Computed values

We ran TM on tetragonal Al5Ni4Ti (space group P4/mmm, #123) and found that its calculated band-gap energy is 0.00 eV. When tetragonal ordered AlAs0.8Sb0.2 (space group I-4, #82) (+0.75% uniaxial strain along [001]) is calculated with r²SCAN, the calculated band-gap energy is 1.66 eV. When rhombohedral WNb2TaC4 (space group R3m, #160) (R3m order with 10% unlike pairs) is calculated with HSE06, the calculated band-gap energy is 0.00 eV. We ran MS-B86bl on orthorhombic Hf4CO (space group Cmmm, #65) and found that its calculated band-gap energy is 0.00 eV. When TiSiO4 (space group Pmmm) (-2% biaxial strain in the (001) plane) is calculated with HSE06, the calculated band-gap energy is 2.91 eV. We ran r²SCAN on α-Al4SiC4 (at 1.5 GPa) and found that its calculated band-gap energy is 1.46 eV. In experiments on Al4SiC4 (hexagonal, P63mc) at ambient pressure, the band gap is 2.4 eV (single crystal, UV-Vis-NIR transmittance). We ran HISS on rhombohedral Co4NiGe2 (space group R-3m, #166) (+0.75% biaxial strain in the (0001) plane) and found that its calculated band-gap energy is 0.00 eV. We ran HSE06 on InGa2BP4 (space group Pm) and found that its calculated band-gap energy is 1.27 eV. When monoclinic SnIn2Ni4Sb (space group Pm, #6) (on the lattice of Cu4In2SnSb) is calculated with HSEsol, the calculated band-gap energy is 0.00 eV. We ran PBEsol on orthorhombic Al4Cu3Co (space group Cmmm, #65) and found that its calculated band-gap energy is 0.00 eV. When cubic InBr (space group Fm-3m, #225) is calculated with HSE06, the calculated band-gap energy is 1.93 eV. Experimentally, InBr (Cmcm) has a band gap of 2.13 eV (single crystal, 2 K, wavelength-modulated absorption). We ran r2SCAN+D3(BJ) on rhombohedral Sb3Te4 (space group R-3m, #166) (at 3 GPa) and found that its calculated band-gap energy is 0.00 eV.